We ran rev-vdW-DF2 on gold dioxide (AuO₂) (Fmmm) and found that its volume is 16.5 Å³/atom.
When Zr₂CoNiIn (Cmmm) (+1.5% isotropic strain within the (001) plane) is calculated with PBEsol, the volume is 16.8 Å³/atom.
When B₈N₇Sb (Fmm2) is calculated with LDA, the volume is 10.2 Å³/atom.
Experimentally, unstrained BaTiO3 (P63/mmc) has a volume of 13.21 Å³/atom (296 K, diffraction). We ran PBE on 6H-barium metatitanate (-2% isotropic strain within the (0001) plane) and found that its volume is 13.1 Å³/atom.
When Hf₂CTe₂ (I4/mmm) is calculated with rev-vdW-DF2, the volume is 25.5 Å³/atom.
When GaAs (F-43m) is measured, the volume is 22.59 Å³/atom (diffraction). When wurtzite GaAs (P63mc) is calculated with GFN1-xTB (tight binding), the volume is 24.1 Å³/atom.
When ordered Ge₀.₅Si₂.₅N₄ (R-3m) is calculated with GFN1-xTB (tight binding), the volume is 9.2 Å³/atom.
When Sr₂TiNbO₆ (P4/mmm) is calculated with TPSS, the volume is 12.7 Å³/atom.
When MnPt2CoB2 (Cm) (+3.6% biaxial strain in the (001) plane) is calculated with PBEsol, the volume is 10.9 Å³/atom.
When ordered Mg₀.₅Zn₀.₅O (Cmmm) (starting from Cmmm polymorph 1) is calculated with PBE+D4, the volume is 12.7 Å³/atom.
When W₂AlN₃ (Immm) (at a pressure of 16 GPa) is calculated with PET-MAD-S 1.6 (machine-learned potential), the volume is 9.0 Å³/atom.
In the lab, Ag (Fm-3m) shows a volume of 17.06 Å³/atom (diffraction). We ran PBEsol on metallic silver (Ag) (Im-3m) and found that its volume is 16.7 Å³/atom.